Experimentally, F2Mg (P42/mnm) has an electronic permittivity of 1.91 (rutile). r²SCAN0 predicts that rutile F2Mg has an electronic permittivity of 1.89.
As measured, RbMnF3 (Pm-3m) has an electronic permittivity of 2.09 (single crystal, infrared reflectivity at room temperature). HSE06 gives perovskite RbMnF3 in Pm-3m (on the r2SCAN+D4 structure) (remark: on the structure from r²SCAN+D4) an electronic permittivity of 2.27.
PBEsol gives orthorhombic I an electronic permittivity of 16.8.
When INa (Fm-3m) is measured, the electronic permittivity is 2.91 (NaCl structure, square of refractive index). PBE gives rock-salt INa an electronic permittivity of 3.33.
LDA gives CdCl2-type NiCl2 in R-3m an electronic permittivity of 7.68.
PBE0 predicts that BiNbO4 in #52 has an electronic permittivity of 5.04.
Experimentally, AgGaSe2 (I-42d) has an electronic permittivity of 6.8 (298 K). HSE06 gives chalcopyrite AgGaSe2 in I-42d an electronic permittivity of 6.91.
r²SCANh predicts that Ca3Al2Si3O12 in Ia-3d has an electronic permittivity of 2.98.
r2SCAN predicts that O4WZn in #13 has an electronic permittivity of 4.90.
Measurements on Cl2CuO2Sr2 (I4/mmm) find an electronic permittivity of 3.8 (quoted experimental value). r²SCAN with independent particles and G0W0's gap predicts that Cl2CuO2Sr2 in #139 (with r2SCAN cell and atomic positions) has an electronic permittivity of 4.48.
Experiment gives AgI (F-43m) an electronic permittivity of 4.9 (zincblende). r²SCAN with spin-orbit coupling, by independent particles and with the shift to HSE06's gap predicts that AgI in #216 (lattice parameters and atomic positions from r2SCAN+rVV10) has an electronic permittivity of 4.63.
PBEsol predicts that montebrasite (AlHLiO5P) has an electronic permittivity of 2.80.
PBE gives CaCuP2O7 in P21/c an electronic permittivity of 3.55.
PBE+D3 predicts that K2Mo2O7 in P-1 has an electronic permittivity of 3.27.
PBE+D3 gives α-GeSe in Pnma (remark: D3 may have made this false) an electronic permittivity of 16.5.
HSE06 gives lithiophilite (LiMnO4P) (geometry optimized at the r²SCAN-D4 level) (remark: on the structure from r²SCAN+D4) an electronic permittivity of 2.82.
Measurements on BaO (Fm-3m) find an electronic permittivity of 3.83 (rocksalt). HSE06 predicts that rock-salt BaO in #225 has an electronic permittivity of 3.68.
PBE gives Ca2AlTaO6 in P21/c an electronic permittivity of 4.31.
revPBE+D3 predicts that AlF6Na3 in #14 has an electronic permittivity of 1.87.
PBE0 predicts that rock-salt CaS in #225 has an electronic permittivity of 4.40.
Experimentally, S2Zr (P-3m1) has an electronic permittivity of 9.23 (in the basal plane, infrared reflectivity). HSE06 gives 1T-S2Zr an electronic permittivity of 6.23.
Measurements on P2SiZn (I-42d) find an electronic permittivity of 9.6 (in the basal plane). PBE0 predicts that chalcopyrite P2SiZn has an electronic permittivity of 8.68.
RPBE gives Ba3O13V4 in #15 (remark: it relaxed far from the starting structure) an electronic permittivity of 3.26.
HSE06 gives CdCl2-type NiI2 in R-3m (on the r2SCAN+U+rVV10 structure) (remark: on the structure from r²SCAN+U+rVV10) an electronic permittivity of 5.51.
HSEsol predicts that B2Bi2O7Zn in #32 has an electronic permittivity of 4.09.
As measured, BPO4 (I-4) has an electronic permittivity of 2.7 (tetragonal I-4, single crystal, in the basal plane, 300 K, FTIR reflectivity). r2SCAN gives cristobalite-type BPO4 in I-4 (on the r2SCAN+rVV10 structure) an electronic permittivity of 2.56.
LDA gives BaF4Mg in #36 an electronic permittivity of 2.40.
HSEsol gives BaGa2Ge2O8 in #14 an electronic permittivity of 2.77.
In experiments on PbSe (Fm-3m), the electronic permittivity is 22.9 (298 K). r²SCAN+rVV10 with independent particles and r²SCAN+rVV10's gap gives clausthalite (PbSe) (lattice parameters and atomic positions from r2SCAN+rVV10) an electronic permittivity of 17.7.
In experiments on O5SiY2 (C2/c), the electronic permittivity is 3.11 (least principal value, infrared generalized ellipsometry). revPBE+D3 gives X2 phase O5SiY2 an electronic permittivity of 3.50.
Experimentally, FK (Fm-3m) has an electronic permittivity of 1.85 (square of refractive index). r²SCAN with independent particles and HSE06's gap predicts that B1 FK (with r2SCAN cell and atomic positions) has an electronic permittivity of 1.94.
Measurements on O2Ti (P42/mnm) find an electronic permittivity of 7.37 (rutile, weighted mean over directions). PBE gives rutile (O2Ti) an electronic permittivity of 7.85.